* ordered Al2Hf0.5Ti0.5O5 (space group Amm2, no. 38): DFT (r2SCAN) mean electronic relative permittivity 3.587, long-wavelength refractive index (mean over directions) 1.894
* Ba2CrSbO6 (space group Fm-3m, no. 225), biaxial ε∥ = +0.75%, (111) plane: DFT (PBEsol) lowest optical phonon at the zone centre (negative if imaginary) -30.78 cm⁻¹
* D03 Fe3Ga, at p = 6 GPa: hybrid DFT (HSE06) net magnetic moment 2.1 μB/atom
* cristobalite-type AlPO4 (space group I-4, no. 82), biaxial ε∥ = -1%, (001) plane: PET-OMat-S (machine-learned potential) volume 16 Å³/atom; vs measured: unstrained AlPO4 (P3121): volume 12.86 Å³/atom (diffraction)
* ZrCu4Al (space group F-43m, no. 216): hybrid DFT (HSE06) calculated band gap 0.0 eV
* bismuthinite (Bi2S3) (space group Pnma, no. 62): HSE12 calculated band gap 2.3 eV; vs measured: band gap 1.3 eV (orthorhombic)
* Ag2SnGeCl6 (space group R3): r2SCAN+rVV10+SOC mean electron effective mass 1.01 m_e
* BaMgO2 (space group P3_121, no. 152): DFT (PBEsol) (remark: without LO-TO splitting) highest zone-center phonon frequency 631 cm-1
* Ta2Nb7 (space group C2/m, no. 12): DFT (r2SCAN) density of states within about 0.4 eV of the Fermi level 1.349 states/eV per atom
* Si3C (space group Imm2): DFT (PBEsol) volume 15 Å³/atom
* LiCd2AlSe4 (space group I-42m, no. 121): DFT (PBEsol) (remark: without LO-TO splitting) highest zone-center phonon frequency 352 cm-1
* GaAlBSb3 (space group Cm, no. 8): vdW-DF3-opt2 density of states within about 0.4 eV of the Fermi level 0.062 states/eV per atom
* chalcopyrite CdSiAs2, biaxial ε∥ = +2%, (100) plane: HISS (remark: without LO-TO splitting) highest zone-center phonon frequency 400 cm-1
* Ti2MnB2 (space group Cmmm, no. 65): hybrid DFT (HSE06) (remark: without LO-TO splitting) highest zone-center phonon frequency 846 cm-1
* K2BeGeTe4 (space group I-4, no. 82), biaxial ε∥ = +1%, (001) plane: rSCAN energy relative to the unstrained cell 0.911 meV/atom, mean in-plane stress, positive in tension 0.456 GPa
* SiGe2P4 (space group Fd-3m, no. 227): MACE-MPA-0 (machine-learned potential) formation energy 0.2 eV/atom
* ordered Ta0.5Nb0.5Co3 (space group P4/mmm, no. 123): r2SCAN+rVV10 density of states within about 0.2 eV of the Fermi level 0.730 states/eV per atom
* ordered Cd0.25Zn0.75Se0.75Te0.25 (space group R3m, no. 160): DFT (LDA) formation energy -0.6 eV/atom
* MgZnPbSnS4 (space group P2/m, no. 10), uniaxial strain ε = +2.4% along [010]: DFT (PBEsol) volume 21 Å³/atom
* ordered Sr0.5Ca0.5GeSe2 (space group P2/m, no. 10), biaxial ε∥ = +1.2%, (001) plane: DFT (r2SCAN) energy relative to the unstrained cell 1.982 meV/atom, mean in-plane stress, positive in tension 1.011 GPa
* ordered CdS0.2Te0.8 (space group Imm2, no. 44): revPBE0 calculated smallest direct gap 2.024 eV
* cubic CaZrF6 (space group Fm-3m, no. 225): r2SCAN-L volume 19 Å³/atom
* InGaNAs (space group R3m, no. 160), biaxial ε∥ = -2%, (0001) plane: DFT (PBEsol) (remark: doubtful) energy relative to the unstrained cell 7.150 meV/atom
* CrIr3 (space group Pm-3m, no. 221): DFT (r2SCAN) density of states within about 0.4 eV of the Fermi level 0.688 states/eV per atom, spin polarisation near the Fermi level 36.26 %, largest spin moment on one atom 2.381 μB
* ordered Y2CS0.5Se0.5 (space group P-6m2, no. 187): DFT (PBEsol) formation energy -1.3 eV/atom
* ordered Ge0.6Si0.4 (space group R-3m, no. 166), biaxial ε∥ = +3%, (0001) plane: CAM-B3LYP volume 23 Å³/atom
* AgCu5 (space group P4/mmm, no. 123): DFT (PBEsol) elastic constant C33 175.0 GPa, elastic constant C44 81.02 GPa, Poisson's ratio (Hill average) 0.356, longitudinal speed of sound in a polycrystal 4.812 km/s, transverse speed of sound in a polycrystal 2.274 km/s, elastic Debye temperature 330.4 K
* MgZnGeS4 (space group I-4), -2.4% uniaxial strain along [110]: optB88-vdW calculated smallest direct gap 2.050 eV
* Ca2MgTeO6 (space group C2/m): DFT (r2SCAN) (remark: doubtful) hole mass (harmonic mean over directions) 1.799 m_e
* Pb3STe2 (space group I4/mmm, no. 139): DD-r2SCANH+SOC (remark: doubtful: the gap is so narrow that the bands may be crossed or inverted) calculated band gap 0.0 eV
* ordered In0.25Al0.75 (space group C2/m, no. 12): DFT (r2SCAN) mean distance from the In site to its 12 nearest neighbours 2.993 Å
* ZrTaSn2S8 (space group C2/m): DFT (r2SCAN) lowest optical phonon at the zone centre (negative if imaginary) -36.84 cm⁻¹